Compound	Space group	System	Method	Remark	Result	observed
trigonal ordered Ge₀.₄Si₀.₆C	#156	+1.5% equibiaxial strain in (0001)	PBE	-	lattice constant a 3.206 Å; c lattice constant 12.90 Å; theoretical density 4.188 g cm⁻³; mean nearest-neighbour (NN) spacing 1.929 Å; shortest Ge–X distance (X in the first shell) 1.971 Å; first-shell Ge bond distance (max.) 2.013 Å	-
rhombohedral ordered Ga₀.₇₅Al₀.₂₅As	#160	+3% [11̄00] uniaxial strain	PBEsol	-	lattice constant a 4.090 Å; c lattice constant 39.04 Å; theoretical density 4.812 g cm⁻³; mean nearest-neighbour (NN) spacing 2.456 Å; shortest As–X distance (X in the first shell) 2.451 Å; first-shell As bond distance (max.) 2.490 Å	-
Al	Fm-3m	-	PBE	-	lattice constant a 4.042 Å; theoretical density 2.713 g cm⁻³; mean nearest-neighbour (NN) spacing 2.858 Å	a = 4.04 Å, density 2.7 g/cm³ (cast)
cubic CuCo₅S₈	#216	+1% equibiaxial strain in (111)	PBEsol	-	lattice constant a 9.261 Å; theoretical density 5.141 g cm⁻³; mean nearest-neighbour (NN) spacing 2.175 Å; shortest Cu–X distance (X in the first shell) 2.203 Å; first-shell Cu bond distance (max.) 2.209 Å; strain component in the direction normal to (111) -1.097 %	-
hexagonal WSiC₂	#186	+1.5% equibiaxial strain in (0001)	PBE	-	lattice constant a 3.152 Å; c lattice constant 11.19 Å; theoretical density 8.140 g cm⁻³; mean nearest-neighbour (NN) spacing 1.956 Å; shortest W–X distance (X in the first shell) 2.051 Å; first-shell W bond distance (max.) 2.122 Å	-
hexagonal Al₃V₃N₈	#174	-	LDA	-	lattice constant a 7.953 Å; c lattice constant 3.087 Å; theoretical density 3.397 g cm⁻³; mean nearest-neighbour (NN) spacing 1.758 Å	-
Ba2Sr2Sn3Si5	Cm	-	r²SCAN	-	lattice constant a 13.11 Å; unit-cell edge length b 4.263 Å; c lattice constant 13.24 Å; theoretical density 4.590 g cm⁻³; mean nearest-neighbour (NN) spacing 2.775 Å; angle between the a and c axes of the conventional cell 112.2 deg	-
trigonal Co₃Cu₄Pt	#156	+1.6% equibiaxial strain in (0001)	PBEsol	-	lattice constant a 2.595 Å; c lattice constant 16.36 Å; theoretical density 10.90 g cm⁻³; mean nearest-neighbour (NN) spacing 2.485 Å; shortest Co–X distance (X in the first shell) 2.377 Å; first-shell Co bond distance (max.) 2.595 Å	-
trigonal Ga₆PN₅	#157	+1.5% equibiaxial strain in (0001)	PBEsol	-	lattice constant a 5.786 Å; c lattice constant 5.327 Å; theoretical density 5.584 g cm⁻³; mean nearest-neighbour (NN) spacing 1.995 Å; shortest P–X distance (X in the first shell) 2.289 Å; first-shell P bond distance (max.) 2.302 Å	-
ZnP2O6	C2/c	-	PBE	-	lattice constant a 9.992 Å; unit-cell edge length b 9.144 Å; c lattice constant 5.027 Å; theoretical density 3.426 g cm⁻³; mean nearest-neighbour (NN) spacing 1.587 Å; angle between the a and c axes of the conventional cell 109.5 deg	a = 9.734, b = 8.889, c = 4.963 Å (diffraction structure determination, on the paper's own axes); ZnP2O6 (amorphous): density 2.88 g/cm³ (melt-quenched glass)
tetragonal Hf₂ZrNbO₈	#115	+2.4% equibiaxial strain in (001)	PBEsol	-	lattice constant a 3.641 Å; c lattice constant 10.09 Å; theoretical density 8.302 g cm⁻³; mean nearest-neighbour (NN) spacing 2.081 Å; shortest Zr–X distance (X in the first shell) 2.093 Å; first-shell Zr bond distance (max.) 2.093 Å	-
hexagonal BP	#194	-	rVV10	-	lattice constant a 3.225 Å; c lattice constant 7.352 Å; theoretical density 2.096 g cm⁻³; mean nearest-neighbour (NN) spacing 1.862 Å; min. NN distance for B 1.862 Å	BP (sphalerite, F-43m): density 2.97 g/cm³ (theoretical (X-ray) density)
hexagonal TaW₂N₃	#187	+1% equibiaxial strain in (0001)	PBE	-	lattice constant a 2.928 Å; c lattice constant 8.611 Å; theoretical density 15.34 g cm⁻³; mean nearest-neighbour (NN) spacing 2.213 Å; shortest Ta–X distance (X in the first shell) 2.233 Å; first-shell Ta bond distance (max.) 2.233 Å	-
Ru2CoNiSi8	P2/m	-	LDA	-	lattice constant a 6.559 Å; unit-cell edge length b 3.783 Å; c lattice constant 6.912 Å; theoretical density 5.558 g cm⁻³; mean nearest-neighbour (NN) spacing 2.305 Å; angle between the a and c axes of the conventional cell 108.5 deg	-
MgSnN2	P3m1	+0.8% biaxial strain in the (11-20) plane	PBE	-	lattice constant a 3.469 Å; c lattice constant 5.641 Å; theoretical density 4.865 g cm⁻³; mean nearest-neighbour (NN) spacing 2.070 Å; shortest N–X distance (X in the first shell) 2.015 Å; first-shell N bond distance (max.) 2.180 Å	-
NbWMo2	P2/m	-2% biaxial strain in the (001) plane	PBE	-	lattice constant a 2.716 Å; unit-cell edge length b 4.417 Å; c lattice constant 5.420 Å; theoretical density 12.11 g cm⁻³; mean nearest-neighbour (NN) spacing 2.716 Å; shortest Nb–X distance (X in the first shell) 2.716 Å	-
rhombohedral La₂ZnTiO₆	#148	-	PBEsol	-	lattice constant a 5.606 Å; c lattice constant 13.34 Å; theoretical density 6.683 g cm⁻³; mean nearest-neighbour (NN) spacing 2.045 Å; shortest Zn–X distance (X in the first shell) 2.075 Å; first-shell Zn bond distance (max.) 2.075 Å	-
orthorhombic CaAl₂HfO₆	#44	-1.2% [100] uniaxial strain	PBEsol	-	lattice constant a 5.147 Å; unit-cell edge length b 7.415 Å; c lattice constant 5.141 Å; theoretical density 6.238 g cm⁻³; mean nearest-neighbour (NN) spacing 1.932 Å; shortest Hf–X distance (X in the first shell) 2.052 Å	-
hexagonal W₃AlC₂	#194	-	PBEsol	-	lattice constant a 3.035 Å; c lattice constant 18.53 Å; theoretical density 13.53 g cm⁻³; mean nearest-neighbour (NN) spacing 2.229 Å; shortest Al–X distance (X in the first shell) 2.805 Å; first-shell Al bond distance (max.) 3.035 Å	-
CoNiBr4	-	sheet	PBE	doubtful	lattice constant a 3.712 Å	-
AlB5N4P2	P3m1	at 1.5 GPa	rev-vdW-DF2	-	lattice constant a 2.827 Å; c lattice constant 18.30 Å; theoretical density 2.610 g cm⁻³; mean nearest-neighbour (NN) spacing 1.684 Å; shortest P–X distance (X in the first shell) 1.752 Å; first-shell P bond distance (max.) 1.762 Å	-
trigonal ordered WS₀.₅Se₁.₅	#164	at p = 1 GPa	PBE+D3(BJ)	-	lattice constant a 3.235 Å; c lattice constant 24.94 Å; theoretical density 9.358 g cm⁻³; mean nearest-neighbour (NN) spacing 2.489 Å; shortest S–X distance (X in the first shell) 2.416 Å; first-shell S bond distance (max.) 2.416 Å	-
monoclinic GeSi₂	#12	+1.5% equibiaxial strain in (001)	PBEsol	-	lattice constant a 13.12 Å; unit-cell edge length b 3.967 Å; c lattice constant 5.468 Å; theoretical density 3.329 g cm⁻³; mean nearest-neighbour (NN) spacing 2.383 Å; shortest Ge–X distance (X in the first shell) 2.417 Å	-
tetragonal Ba₂ZrSnO₆	#123	+2.4% equibiaxial strain in (001)	PBEsol	-	lattice constant a 4.266 Å; c lattice constant 8.159 Å; theoretical density 6.494 g cm⁻³; mean nearest-neighbour (NN) spacing 2.252 Å; shortest Sn–X distance (X in the first shell) 2.021 Å; first-shell Sn bond distance (max.) 2.133 Å	-